ThCs$_{2}$Br$_{5}$I (space group I4mm)
functional: r2SCAN+D3(BJ)
V/N: 40.6 Å³ per atom

Cd$_{3}$BeS$_{2}$Se$_{2}$ (space group R3m)
functional: DFT-r2SCAN
V/N: 19.6 Å³ per atom

CdCa$_{2}$SeO$_{6}$ (space group R$\bar{3}$)
functional: PET-OMat-S (machine-learned potential)
V/N: 12.6 Å³ per atom

Pd5In (space group P-62m)
functional: HISS
V/N: 15.6 Å³ per atom

Ir$_{2}$RuNb (space group P4/mmm)
functional: DFT-PBEsol
V/N: 14.5 Å³ per atom

SnHgCl$_{6}$ (space group R$\bar{3}$)
functional: B1WC
V/N: 24.8 Å³ per atom

Ga$_{2}$In$_{3}$P$_{3}$As$_{2}$ (space group Imm2), -1% biaxial strain in the (001) plane
functional: DFT-r2SCAN
V/N: 24.2 Å³ per atom

Li3BN2 (space group P42/mnm), at 10 GPa
functional: PET-OMat-S (machine-learned potential)
V/N: 8.4 Å³ per atom
experiment: Li3BN2 (P42/mnm) at ambient pressure: volume 9.45 Å³/atom (diffraction)